DFT (r2SCAN) run on Ba₂CrS₄ (P2₁/m, #11) finished: volume per atom = 27.5 Å³ per atom
r2SCAN+D4 run on Ga₂S₃ (P2₁/c, #14) finished: volume per atom = 22.9 Å³ per atom; vs experiment: Ga2S3 (Cc): volume 21.34 Å³/atom (294 K, diffraction)
DFT-PBE run on MnHfO3 (R-3) finished: volume per atom = 12.4 Å³ per atom
DFT (r2SCAN) run on K5Ni2Sn6As6 (P3m1) finished: volume per atom = 27.6 Å³ per atom
DFT-PBE run on RbLiSn₂ (Fd3̄m, #227) finished: volume per atom = 36.7 Å³ per atom
DFT (r2SCAN) run on ZrNi₄Cd (P6₃mc, #186) finished: volume per atom = 13.3 Å³ per atom
r2SCAN+U run on double perovskite Ca₂FeWO₆ (P2₁/c, #14) finished: volume per atom = 11.6 Å³ per atom
DFT (r2SCAN) run on Ge₃VO₈ (Cmmm, #65) finished: volume per atom = 9.4 Å³ per atom
r2SCAN+rVV10 run on Cd₃Mn₂Te₅ (I4̄m2, #119) finished: volume per atom = 33.0 Å³ per atom
DFT (r2SCAN) run on Sc₂ZnAl₃ (P6₃/mmc, #194) finished: volume per atom = 17.6 Å³ per atom
r2SCAN+U run on Li₅Cr₃O₈ (P1, #1) finished: volume per atom = 8.4 Å³ per atom
r2SCAN+rVV10 run on MnNiAs (Pnma) finished: volume per atom = 13.7 Å³ per atom
DFT (r2SCAN) run on Ba₂PdPt₂B₂ (Cmcm, #63) finished: volume per atom = 18.7 Å³ per atom
hybrid DFT (HSE06) run on BaCuScS3 (Cmcm) finished: volume per atom = 21.4 Å³ per atom
r2SCAN+rVV10 run on W₃Si₆C₆N₁₄ (P6̄2m, #189) finished: volume per atom = 9.8 Å³ per atom
rev-vdW-DF2 run on Sn₂P₂S₆ (R3̄, #148) finished: volume per atom = 24.8 Å³ per atom; vs experiment: Sn2P2S6 (P21/c): volume 22.66 Å³/atom (diffraction)
DFT (r2SCAN) run on InVO₄ (I4̄, #82) finished: volume per atom = 22.8 Å³ per atom; vs experiment: InVO4 (Cmcm): volume 13.53 Å³/atom (diffraction)
DFT (r2SCAN) run on Hf₄Os₆IrGe₆ (Im3̄m, #229) finished: volume per atom = 15.9 Å³ per atom
DFT (r2SCAN) run on HgPd₄Te₃ (Imm2, #44) finished: volume per atom = 21.2 Å³ per atom
DFT (r2SCAN) run on Re₂RhAl₂ (I4/mmm, #139), no spin finished: volume per atom = 13.8 Å³ per atom
DFT (r2SCAN) run on SrAuAs (P6₃/mmc, #194) finished: volume per atom = 24.8 Å³ per atom
DFT (r2SCAN) run on CuFe₂O₄ (Cm, #8) finished: volume per atom = 10.4 Å³ per atom
r2SCAN+rVV10 run on LaPtAu (Imm2) finished: volume per atom = 22.8 Å³ per atom
DFT (r2SCAN) run on AgCmO₂ (R3̄m, #166) finished: volume per atom = 18.1 Å³ per atom
r2SCAN+rVV10 run on CsInTe3 (P21/c) finished: volume per atom = 42.2 Å³ per atom
hybrid DFT (HSE06) run on CaAl2O(BO3)2 (R32) finished: volume per atom = 13.1 Å³ per atom
r2SCAN+rVV10 run on MgTeO3 (P1) finished: volume per atom = 15.2 Å³ per atom
DFT (r2SCAN) run on MgMn₃N (Pm3̄m, #221) finished: volume per atom = 13.0 Å³ per atom
DFT (r2SCAN) run on CaZn₂Al₂ (I4/mmm, #139) finished: volume per atom = 19.0 Å³ per atom
r2SCAN+U+rVV10 run on RbNiCl3 (P63/mmc) finished: volume per atom = 24.2 Å³ per atom; vs experiment: volume 24.74 Å³/atom (diffraction)
r2SCAN+U run on YFeSbO6 (P312) finished: volume per atom = 12.4 Å³ per atom
DFT (r2SCAN) run on Pd₅SnSi (P4/mmm, #123) finished: volume per atom = 15.7 Å³ per atom